First-principles data

formula, space group, case, experimental value, theory, remark, cell volume per atom [Å³/atom]
Ge2As2STe4, R3m, -, -, rev-vdW-DF2, -, 26.7
Sc4Ga3AlN8 (scandium gallium aluminum nitride), P-4, -, -, PET-MAD-S 1.6 (machine-learned potential), -, 12.7
Ni4GeSn, P-6m2, at 7.5 GPa, -, DFT-PBEsol, -, 12.0
CaZn3O4, I-42m, -, -, DFT-PBEsol, -, 13.0
Sn2Si3Ge5, I-4m2, -, -, LAK, -, 25.2
CdZn7S6Te2, P3m1, -, -, PET-OMat-S (machine-learned potential), -, 23.2
β-zirconium, Im-3m, -, volume 23.72 Å³/atom (diffraction), PET-OMat-S (machine-learned potential), -, 22.8
ScBiFe2O6 (scandium bismuth iron oxide), R3, -, -, DFT-PBE, not the ground state, 12.3
GaAlN2 (gallium aluminum nitride), P3m1, -, -, DFT (r2SCAN), -, 10.9
W4Se7Te, P3m1, +3% biaxial strain in the (0001) plane, -, PBE+D3(BJ), -, 21.4
lead metaniobate, R3, -, PbNb2O6 (R3m): volume 13.62 Å³/atom (diffraction), DFT (r2SCAN), -, 13.9
titanium dioxide, P6222, -, TiO2 (P42/mnm): volume 10.41 Å³/atom (diffraction), DFT-PBEsol, -, 19.8